Computed values

layered perovskite Nd2Ti2O7
functional: r2SCAN0
ΔHf: -3.69 eV per atom

MnP-type PtGe (Pnma)
functional: r2SCAN meta-GGA
ΔHf: -0.47 eV per atom
lab value: formation enthalpy -91 kJ/mol (by direct synthesis calorimetry)

Li2MoO3(TeO3) (P2_1/c)
functional: HSE06 hybrid DFT
ΔHf: -1.79 eV per atom

rock salt CaO
functional: BEEF-vdW
ΔHf: -3.04 eV per atom
lab value: formation enthalpy -635.09 kJ/mol (lime, 298 K, calorimetry)

UAs2 (P4/nmm)
functional: r2SCAN, corrected for spin-orbit coupling
ΔHf: -0.91 eV per atom
lab value: formation enthalpy -252 kJ/mol (298 K)

cotunnite-type CaH2
functional: LAK
ΔHf: -0.68 eV per atom
lab value: formation enthalpy -186.2 kJ/mol, or -0.6433 eV/atom (298 K)

Rh2FeSn (I4/mmm)
functional: HSEsol
ΔHf: -0.64 eV per atom

Ca4GdO(BO3)3 (Cm)
functional: rev-vdW-DF2
ΔHf: -3.15 eV per atom

cubic Laves phase ZrCr2
functional: HSE06+D3
ΔHf: 0.19 eV per atom

LBO (LiB3O5)
functional: BEEF-vdW
ΔHf: -2.41 eV per atom
lab value: formation enthalpy -2335.9 kJ/mol (orthorhombic, 298 K)

Ba3MgNb2O9 (P-3m1)
functional: r2SCANh
ΔHf: -3.23 eV per atom

Bi12TiO20 (I23)
functional: SCAN
ΔHf: -1.34 eV per atom

B4C (Cm)
functional: HSE06 hybrid DFT
ΔHf: -0.12 eV per atom
lab value: B4C (R-3m): formation enthalpy -71 kJ/mol (298 K)

monoclinic perovskite BiMnO3 (C2/c)
functional: BEEF-vdW
ΔHf: -1.47 eV per atom

Zn2PN3 (Cmc2_1)
functional: r2SCAN-L
ΔHf: -0.44 eV per atom

Bi2Hg3S2Cl8 (C2/m)
functional: r2SCAN+D4
ΔHf: -0.93 eV per atom

antiferroelectric KCN
functional: rVV10
ΔHf: -0.38 eV per atom
lab value: KCN (Fm-3m): formation enthalpy -26.9 kcal/mol, or -0.3888 eV/atom (298 K)

La5Si3 (I4/mcm)
functional: HSE06+D3
ΔHf: -0.76 eV per atom

Pd2HfIn (Fm-3m)
functional: optB86b-vdW
ΔHf: -0.70 eV per atom

A15 Ti3Ir (Pm-3n)
functional: DFT-LDA
ΔHf: -0.60 eV per atom

gamma-Ge3N4
functional: DFT-LDA
ΔHf: -0.29 eV per atom
lab value: Ge3N4 (phase not stated): formation enthalpy -15.7 kcal/mol (298 K)

K3GdF6 (P21/c)
functional: rev-vdW-DF2
ΔHf: -3.41 eV per atom

Ir2S3 (Pbcn)
functional: PET-MAD (a learned potential that was trained on r2SCAN), at its own relaxed structure and not DFT's
ΔHf: -0.52 eV per atom
lab value: formation enthalpy -234 kJ/mol, or -0.485 eV/atom

γ-CuBr (F-43m)
functional: SCAN
ΔHf: -0.29 eV per atom
lab value: formation enthalpy -25.1 kcal/mol (sphalerite, 298 K)